Calculated properties

## ZnTe (zinc telluride) (R3m, rhombohedral)
HSE06 results
calculated minimum direct band gap: 2.172 eV
measured: ZnTe (cubic, F-43m): band gap 2.25 eV (300 K)

## WCoFe6 (Fmmm)
PET-OMat-S (machine-learned potential) results
shear modulus (VRH average): 55.23 GPa
Hill Young's modulus EH: 136.0 GPa
ν_VRH: 0.232
polycrystalline longitudinal sound velocity: 3.890 km s⁻¹
polycrystalline transverse sound velocity: 2.300 km s⁻¹
elastic-constant Debye temperature TD: 336.2 K

## SbInO₃ (Pnma, orthorhombic)
HSE06 results
volume: 13.4 A^3/atom

## Re₃VTe₈ (R3̄m, rhombohedral)
r²SCAN-L results
calculated band gap Eg: 0.00 eV

## Mn₂PbCl₆ (P3̄1m, trigonal), +2% uniaxial strain along [0001]
r²SCAN results
remark: doubtful
effective mass of electrons: 1.16 m_e

## Ge₂H₆O₂S (Cmcm, orthorhombic)
DD-r²SCANH results
calculated band gap Eg: 5.98 eV

## Ru₂Pu (P6₃/mmc, hexagonal)
r²SCAN results
remark: doubtful
formation energy per atom: -0.26 eV atom⁻¹

## D023 Pd₃Mn (I4/mmm, tetragonal), +2% biaxial strain in the (100) plane
r²SCAN results
volume: 15.1 A^3/atom
measured: unstrained Pd3Mn (I4/mmm): volume 14.83 Å³/atom (diffraction)